First-principles data

1. La3Rh2B2N3 (space group I4/mmm): DFT (r2SCAN) bulk modulus 163 GPa
2. orthorhombic K2Zn4Mn2Si4O15 (space group #44): r²SCAN+U bulk modulus 105 GPa
3. cubic Ba2ScPuO6 (space group #225): DFT (r2SCAN) bulk modulus 139 GPa
4. rhombohedral Ti5Pt2C3 (space group #166): DFT (r2SCAN) bulk modulus 217 GPa
5. matlockite-type SrClF (space group P4/nmm): DFT (r2SCAN) bulk modulus 54 GPa; vs experiment: bulk modulus = 53.7 GPa
6. orthorhombic LaIrIn (space group #62): DFT (r2SCAN) bulk modulus 103 GPa
7. W2Ir3Ga (space group P4/mmm): DFT (r2SCAN) bulk modulus 312 GPa
8. La2GaSb4 (space group P-4m2): r²SCAN+rVV10 bulk modulus 59 GPa
9. PbFe3O(PO4)3 (space group P21/m): r²SCAN+U bulk modulus 92 GPa
10. monoclinic MgPd4Cu (space group #12): DFT (r2SCAN) bulk modulus 150 GPa
11. ZrPd6Zn (space group P4/mmm): DFT (r2SCAN) bulk modulus 175 GPa
12. orthorhombic GdCuO3 (space group #62): DFT (r2SCAN) bulk modulus 132 GPa
13. tetragonal ScCrRh6 (space group #123): DFT (r2SCAN) bulk modulus 218 GPa
14. cubic Ba4Ta3VO12 (space group #229): r²SCAN+U bulk modulus 163 GPa
15. hexagonal Mg3IrPt2In3 (space group #189): DFT (r2SCAN) bulk modulus 76 GPa
16. hexagonal LaCo2Al9 (space group #191): DFT (r2SCAN) bulk modulus 100 GPa
17. RhPCl2 (space group P3m1): r²SCAN+rVV10 bulk modulus 42 GPa
18. Sc4AsS2 (space group Cmcm): DFT (r2SCAN) bulk modulus 98 GPa
19. hexagonal Y3Mg3RhCuGa (space group #174): DFT (r2SCAN) bulk modulus 68 GPa
20. Cu3(OH)2F4 (space group P21/c): DFT (r2SCAN) bulk modulus 66 GPa
21. tetragonal La2AgZn3Ge4 (space group #115): DFT (r2SCAN) bulk modulus 82 GPa
22. La3RhGa3Si2 (space group P-62m): DFT (r2SCAN) bulk modulus 78 GPa
23. LaNiAs2 (space group Cmcm): DFT (r2SCAN) bulk modulus 99 GPa
24. monoclinic AuSc6Se3S2 (space group #12): DFT (r2SCAN) bulk modulus 86 GPa
25. triclinic C30H32N6NiO4P2S4 (space group #2): r²SCAN+rVV10 bulk modulus 11 GPa
26. orthorhombic BaCa7Mg5 (space group #44): DFT (r2SCAN) bulk modulus 22 GPa
27. rhombohedral Y3Fe6Co2Ni (space group #166): DFT (r2SCAN) bulk modulus 113 GPa
28. SrHf(AsO4)2 (space group C2/m): DFT (r2SCAN) bulk modulus 58 GPa
29. hexagonal YTaN2 (space group #194): DFT (r2SCAN) bulk modulus 260 GPa
30. rhombohedral MoPd2Au (space group #160): DFT (r2SCAN) bulk modulus 190 GPa
31. Li3SbS4 (space group I-42m): DFT (r2SCAN) bulk modulus 32 GPa
32. tetragonal WPd2Au (space group #123): DFT (r2SCAN) bulk modulus 203 GPa